At the DFT-HSE06 level, TiWCN (Amm2) shows a volume per atom of 10.0 Å³ per atom.
According to vdW-DF3-opt2, InAl5N4As2 (R3) (+0.8% equibiaxial strain in (0001)) has a volume per atom of 16.2 Å³ per atom.
At the DFT-r2SCAN level, Sb4AlNAs4 (I-4) (+0.5% axial strain in the [110] direction) shows a volume per atom of 25.0 Å³ per atom.
According to vdW-DF2, MgLa2Zn (P4/mmm) has a volume per atom of 30.8 Å³ per atom.
According to CHGNet 0.3.0 (machine-learned potential), InGaPAs (R3m) (-3% equibiaxial strain in (0001)) has a volume per atom of 24.2 Å³ per atom.
According to DFT (LDA), Ge3Si3C2 (Pmm2) (at 3 GPa) has a volume per atom of 15.2 Å³ per atom.
According to r2SCAN+SOC, Ga2AlN2Sb (Cm) has a volume per atom of 15.1 Å³ per atom.
According to r2SCAN+D3(BJ), CaMg2WO6 (R3) has a volume per atom of 11.4 Å³ per atom.
At the DFT-HSE06 level, RhSn2 (I4/mcm) (+3% biaxial strain in the (110) plane) shows a volume per atom of 20.1 Å³ per atom. Measurements on unstrained RhSn2 (I4/mcm) find a volume of 19.25 Å³/atom (diffraction).
At the DFT (LDA) level, Be2CuAlTe4 (I-42m) (at a pressure of 3 GPa) shows a volume per atom of 22.9 Å³ per atom.
At the DFT-HSE06 level, MnFeZn4 (P4/mmm) (+1.6% uniaxial strain along [100]) shows a volume per atom of 14.6 Å³ per atom.
According to DFT-r2SCAN, In5Ga (C2/m) has a volume per atom of 25.0 Å³ per atom.